formula, symmetry, case, method, remark, result, measured
CsFe₂SiAs, I4mm, spins antiparallel between neighbouring (110) planes, PBEsol, -, density 5.285 g/cm³; avg. NN distance r_NN 2.521 angstrom, -
ordered Sc₀.₈In₀.₂N, R3̄m, -2% isotropic strain within the (0001) plane, LDA, doubtful, elastic strain energy 14.89 meV/atom, -
ordered In₀.₅Ga₀.₅S₀.₅Se₀.₅, -, "nanosheet, strained -1.5% along both in-plane axes", PET-OMat-S+D3(BJ) (machine-learned potential), -, elastic strain energy 3.721 meV/atom; mean normal membrane stress (tension positive) -1.300 N/m, -
BiFeO3, R3c, -, PET-OMat-S (machine-learned potential), not the ground state, cell volume per atom 12.9 Å3/atom, "volume 12.40 Å³/atom (10 K, diffraction)"
VNi5Cd2C2, P4/mbm, -, PBE, -, largest on-site spin moment 0.250 μB, -
PtCoNi₂B₂, Fmm2, -, PBE, -, net spin moment 0.17 Bohr magnetons per atom, -
Ga2Al2P3As, Amm2, -, PBEsol, doubtful: the result may have an error that comes from the set-up or the analysis, CBM effective mass 0.39 mₑ, -
NaPS₃, C2/m, -, HSE06, -, calculated E_gap 3.00 eV, -
B27 TiSi, -, pressure: 2 GPa, PBE, -, longest center-to-vertex distance in the Si coordination polyhedron 2.755 angstrom; ΔV/V_0 -1.336 %, -
K₂TaBiO₆, Pm, in the K₂TaNbO₆ lattice, PBEsol, doubtful, density of electronic states g(E) within roughly 0.2 eV on either side of the Fermi level 0.052 states/eV per atom, -
Sr₂CuWSe₆, Fm3̄m, -, PET-OMAD-S (machine-learned potential), -, minimum optical phonon frequency ω_min at the Γ point (imaginary modes negative) -82.08 cm^-1, -
CuIn, R3̄m, -, PBE, -, density of electronic states g(E) within roughly 0.2 eV on either side of the Fermi level 0.402 states/eV per atom, -
ordered Ga₀.₅Al₀.₅N, P3m1, -1% isotropic strain within the (0001) plane, PBEsol, -, ε_zz (z normal to the (0001) plane) 0.509 %, -
ordered Hf₀.₇₅Zr₀.₂₅O₂, Amm2, +1.5% isotropic strain within the (001) plane, PBE, -, longest center-to-vertex distance in the Hf coordination polyhedron 2.080 angstrom; ε_zz (z normal to the (001) plane) -0.555 %, -
TiSSe, P3̄m1, -, rev-vdW-DF2, -, compression modulus 42 GPa, -
TiMo2TaSe8, Pmm2, -, GFN1-xTB (tight binding), doubtful: it relaxed to a cell whose proportions differ from the given one's by over 8%, calculated E_gap 0.00 eV, -
LiOH, P4/nmm, uniaxial [100] strain of -1.5%, PBE+D3(BJ), -, c-axis lattice parameter 4.092 angstrom; density 1.602 g/cm³; avg. NN distance r_NN 1.291 angstrom; minimum first-shell coordination distance d_min of H 0.969 angstrom; longest center-to-vertex distance in the H coordination polyhedron 0.969 angstrom; avg. transverse strain ε_T 0.444 %, "unstrained LiOH (P4/nmm): density 1430 kg/m³, or 1.43 g/cm³; unstrained LiOH (tetragonal, P4/nmm): a = 3.55, c = 4.35 Å"
KLaSn₂O₆, I4̄2m, -, PBE, doubtful: it includes the strain energy of another functional's geometry, formation energy -2.02 eV/atom, -
MnCoPt₆, P4/mmm, -, PET-OMat-S (machine-learned potential), -, minimum optical phonon frequency ω_min at the Γ point (imaginary modes negative) 73.17 cm^-1, -
4H-SiC, -, P63mc before relaxation, GFN1-xTB (tight binding), -, total energy with respect to the R3m structure 9.05 meV/atom, -
ScGaSi₂O₇, C2, -, PBE, -, calculated smallest valence-to-conduction band gap at the same k-point 3.988 eV, -
Ir3Ga, Pm-3m, -, rev-vdW-DF2, without LO-TO splitting, highest phonon wavenumber at q = 0 (without LO–TO splitting) 195 cm^-1, -
HfGe2SiO8, Cmm2, -, LDA, -, density 6.962 g/cm³; avg. NN distance r_NN 1.836 angstrom; length of lattice vector a 6.201 angstrom; lattice parameter b 6.338 angstrom; c-axis lattice parameter 5.824 angstrom; average distance from the Hf site to its 6 nearest neighbors 2.024 angstrom, -
Nb₆RhPt, P4/mmm, -, PET-MAD-S 1.6 (machine-learned potential), -, elastic stiffness constant C11 131.1 GPa; elastic stiffness constant C12 263.6 GPa; elastic stiffness constant C13 126.8 GPa; elastic stiffness constant C33 201.9 GPa; elastic stiffness constant C44 24.10 GPa, -